CsNH2SO3 (P21/c): calculated and measured properties

Volume. Experiment gives 14.83 Å³/atom (298 K, diffraction). Calculations give 14.81 Å³/atom with r²SCAN.